DFT results

compound  space group  system  measured  method  remark  result
ordered NiSi₀.₂₅Ge₀.₇₅  #11  -  -  PET-OMat-S (machine-learned potential)  -  Hill-averaged shear modulus G_H 52.57 GPa; VRH Young's modulus 140.1 GPa
In4Se3S  P3m1  -  -  PBE+D3  -  computed direct gap E_g,dir 0.349 eV
TiMo₃S₈  #187  (0001) in-plane biaxial strain of -1%  -  r²SCAN+D3(BJ)  -  mean atomic volume 18 Å³ per atom
8H-ZnS  -  (0001) in-plane biaxial strain of -2%  unstrained ZnS (8H, P63mc): a = 3.82, c = 24.96 Å; unstrained ZnS (hexagonal, P63mc): density = 4.09 g/cm³  PBEsol  -  cell parameter a 3.712 Å; lattice constant c 25.10 Å; ρ_calc 4.322 g/cm3; average nearest-neighbor distance 2.297 Å; min. S–1NN distance 2.296 Å; d_max from S to its first coordination shell 2.314 Å
hexagonal close-packed Zr  -  -  volume = 23.28 Å³/atom (diffraction)  LDA  -  mean atomic volume 22 Å³ per atom
MgZn3O4  Pmm2  -  -  PBE  doubtful  average high-frequency dielectric constant 4.430; long-wavelength refractive index n_∞ averaged over polarisation directions 2.105
ZrTiSi2  Pmmn  at 12 GPa  -  PBEsol  -  cell parameter a 3.610 Å; b-axis lattice constant 7.293 Å; lattice constant c 4.544 Å; ρ_calc 5.421 g/cm3; average nearest-neighbor distance 2.557 Å; min. Zr–1NN distance 2.673 Å
CdZn2SnSe2Te2  Cmm2  -  -  r2SCAN  -  E_form -0.5 eV atom⁻¹